First-principles data

Compound & Space group & System & Functional & Remark & Result & expt. \\
\hline
monoclinic TaW2Mo & P2/m & +0.75% biaxial strain in the (001) plane & DFT (PBEsol) & - & distance from molybdenum to the furthest atom in its first coordination sphere 2.777 angstrom; strain component in the direction normal to (001) -0.640 % & - \\
zinc-blende AgI & - & - & DFT (PBE) & without LO-TO splitting & highest optical phonon frequency at Γ 90 cm⁻¹ & AgI (P63mc): highest zone-centre phonon 112 cm⁻¹ (nanostructure, Raman scattering) \\
rhombohedral MgScGaO4 & R3m & +4.5% uniaxial strain along [0001] & DFT (PBE) & - & ⟨ε⊥⟩ -1.175 % & - \\
InSe & - & sheet & DFT (PBE) & without LO-TO splitting & highest optical phonon frequency at Γ 216 cm⁻¹ & - \\
trigonal ScGe2SbS5 & P3m1 & - & PBE0 & - & calculated band gap 1.79 eV & - \\
hexagonal LaAl3C3 & P63/mmc & - & DFT (PBEsol) & - & lattice parameter a 3.472 angstrom; length of lattice vector c 17.83 angstrom; D_calc 4.564 g cm⁻³; average distance from each atom to its closest neighbor 2.132 angstrom; minimum distance from C to its nearest neighbors 2.001 angstrom; distance from carbon to the furthest atom in its first coordination sphere 2.115 angstrom & - \\
hexagonal Cd3BiNAs2 & P-6m2 & at 1.5 GPa & DFT (r2SCAN) & - & volume change -2.405 % & - \\
NaBiCl4 & - & sheet & DFT (PBEsol) & - & electron affinity 4.70 eV & - \\
wurtzite ZnS & P63mc & - & DFT (PBEsol) & - & calculated smallest valence-to-conduction band gap at the same k-point 2.155 eV & band gap 3.87 eV \\
rhombohedral Au5Bi & R32 & - & PET-OMat-S (machine-learned potential) & - & average volume per atom 19.9 A^3/atom & - \\
tetragonal ordered CdSe0.5S0.5 & P-4m2 & +2% uniaxial strain along [100] & CHGNet 0.3.0+D3(BJ) (machine-learned potential) & - & E(ε) − E(0) 0.490 meV atom⁻¹; longitudinal stress in uniaxial tension (+) or compression (−) 0.323 GPa & - \\
cubic TmFe2In & Fm-3m & - & DFT (PBEsol) & - & lowest zone-center optical phonon frequency (negative if imaginary) 68.79 cm⁻¹ & - \\